Computed values

| Compound | Symmetry | System | observed | Theory | Remark | Result |
|---|---|---|---|---|---|---|
| RuNiCuAl intermetallic | P4mm | -2% uniaxial deformation along [001] | - | RPBE | - | V/N 12.8 Å³ per atom |
| zinc-blende cadmium telluride | - | - | longitudinal speed of sound = 3.4 km/s (zincblende, 300 K), transverse speed of sound = 1.7 km/s (zincblende, 300 K), Debye temperature = 160 K (calorimetric, limit T to 0 K) | PET-OMat-S (machine-learned potential) | - | aggregate compressional wave velocity VP 3.057 km s⁻¹; aggregate shear-wave velocity VS 1.525 km s⁻¹; Debye temperature (elastic) 153.7 K |
| Cs2PdI6 | Fm-3m | - | - | PBEsol | doubtful | elastic stiffness constant C11 12.55 GPa; elastic stiffness constant C12 12.91 GPa; elastic stiffness constant C44 8.42 GPa; Hill-averaged shear modulus GH 3.14 GPa |
| hexagonal tungsten trioxide | P6/mmm | - | - | PET-OMAD-S (machine-learned potential) | - | Hill-averaged shear modulus GH 111.2 GPa; E_Hill 275.7 GPa; elastic stiffness constant C11 370.6 GPa; elastic stiffness constant C12 86.04 GPa; elastic stiffness constant C13 30.88 GPa; elastic stiffness constant C33 567.8 GPa |
| VSi5C6 | P-4m2 | external pressure of 2.5 GPa | - | PBEsol | - | electronic density of states near the Fermi level (within about 0.4 eV) 0.193 states/eV per atom |
| ordered W0.2Mo0.8C | Amm2 | - | - | MACE-MPA-0 (machine-learned potential) | - | bulk modulus B0 387 GPa |
| CdHgZnS3 (cadmium mercury zinc sulfide) | P3m1 | biaxially strained by +2% in the (0001) plane | - | PET-MAD-S 1.6 (machine-learned potential) | without LO-TO splitting | highest-frequency Γ mode without LO–TO splitting 316 cm⁻¹ |
| InAl5P6 (indium aluminum phosphide) | P3m1 | - | - | PBE | - | enthalpy of formation -0.55 eV/atom |
| Cu4NCl | P-43m | - | - | SevenNet-l3i5 (machine-learned potential) | - | minimum optical phonon frequency ω_min at the Γ point (imaginary modes negative) -37.65 cm⁻¹ |
| Mn | Fm-3m | - | Mn (P4132): band gap = 0 eV (a metal, no gap) | revPBE | doubtful | calculated band gap 0.00 eV |
| SnSiN2O | Cc | - | - | PBE | - | ρ_calc 4.146 g/cc; avg. NN distance rNN 1.749 Å; unit cell dimension a 9.699 Å; lattice parameter b 5.998 Å; c lattice constant 5.259 Å; interaxial angle β in the conventional cell 92.03 deg |
| CoNi2TeO6 | R3 | - | - | MACE-MPA-0 (machine-learned potential) | - | V/N 11.0 Å³ per atom |
| CuCo intermetallic | P-3m1 | in the unit cell of RhCo | - | PW91 | - | net magnetization 0.00 μB/atom |
| CrHfCN | R3m | - | - | PBEsol | not the ground state | V/N 10.2 Å³ per atom |
| Y2AuO4 | I4/mmm | - | - | SevenNet-l3i5 (machine-learned potential) | - | minimum optical phonon frequency ω_min at the Γ point (imaginary modes negative) -202.6 cm⁻¹ |
| GaInN2 | P4/mmm | - | - | PET-OMat-S (machine-learned potential) | - | elastic stiffness constant C44 142.6 GPa |
| ordered ZnS0.5Te0.5 | R3m | - | - | PBE | doubtful: the gap is so narrow that the bands may be inverted | effective mass of electrons 0.10 mₑ |
| β-GaS | P63/mmc | started as P63/mmc | volume = 21.57 Å³/atom (diffraction) | PBE+D3(BJ) | - | V/N 21.5 Å³ per atom |
| Hf4CN3 | Pm-3m | biaxially strained by +1% in the (001) plane | - | r2SCAN | - | ρ_calc 13.40 g/cc; avg. NN distance rNN 2.261 Å; shortest N nearest-neighbour distance 2.261 Å; longest center-to-vertex distance in the N coordination polyhedron 2.294 Å; (001) out-of-plane strain -0.413 % |
| YScIn2N4 | P2/m | - | - | LDA | - | effective mass of electrons 0.33 mₑ |
| MnSi12C2 | Imma | - | - | PBE | - | net magnetization 0.00 μB/atom |
| La2YAlO6 (lanthanum yttrium aluminum oxide) | R-3 | - | - | LDA | doubtful | effective mass of electrons 2.52 mₑ |
| Hf4NbN5 | I4/mmm | - | - | LDA | - | electronic density of states near the Fermi level (within about 0.2 eV) 0.281 states/eV per atom |
| ordered Hf0.5Zr0.5O2 | P2_1/c | shear strain of +1.12% between the [001] and [010] directions | - | PBE | doubtful | effective mass of electrons 0.78 mₑ |
| indium monotelluride | - | 2D sheet | - | optB88-vdW | - | minimum optical phonon frequency ω_min at the Γ point (imaginary modes negative) 22.32 cm⁻¹ |
| WMoSe4 | - | sheet, -1% biaxial strain in its plane | - | SCAN | doubtful | effective mass of electrons 0.49 mₑ |
| ZrTi2N2O | I4mm | - | - | PBEsol | - | electronic density of states near the Fermi level (within about 0.2 eV) 0.517 states/eV per atom |
| Sn2SO3 | R-3m | - | - | MACE-MPA-0 (machine-learned potential) | - | enthalpy of formation -1.28 eV/atom |
| ordered Si0.5Sn0.5 | Fmmm | biaxially strained by -2.4% in the (010) plane | - | rSCAN | - | ΔE vs. the undeformed cell 13.10 meV atom⁻¹; mean in-plane stress σ∥ (positive = tensile) -2.957 GPa |
| B2 ZnTi | - | - | - | r2SCAN | - | V/N 15.2 Å³ per atom |
| Ag9In5 intermetallic | P3m1 | - | - | PBEsol | - | enthalpy of formation 0.07 eV/atom |
| RuNiSi2 (ruthenium nickel silicide) | P2_1 | - | - | SevenNet-l3i5 (machine-learned potential) | without LO-TO splitting | highest-frequency Γ mode without LO–TO splitting 395 cm⁻¹ |